Computed values

LiVF6 (lithium vanadium fluoride) (C2/m, No. 12) | HISS | theoretical min. direct gap: 5.828 eV
HfTiS2Se2 (C2/m, No. 12), 2D form, layer number N = 1 | HSE06+D3 | theoretical min. direct gap: 0.833 eV
In2Po5 (C2/m, No. 12), 2D form, layer number N = 1 | DFT-LDA | theoretical min. direct gap: 1.021 eV
NiSiSe (Pca21) | HISS | theoretical min. direct gap: 1.033 eV | reciprocal of the direction-averaged inverse hole effective mass: 0.291 m_e
α-vanadia | HISS | theoretical min. direct gap: 4.507 eV; vs observed: smallest direct gap 2.3 eV (powder, diffuse reflectance)
Ba2GeO4 (dibarium germanate) (I4/mmm, No. 139) | HSEsol | theoretical min. direct gap: 4.543 eV
CsKPdH2 (cesium potassium palladium hydride) (I4mm, No. 107) | WC | theoretical min. direct gap: 1.248 eV
TaRhCuGa intermetallic (F-43m, No. 216) | HSE06 hybrid DFT | theoretical min. direct gap: 1.475 eV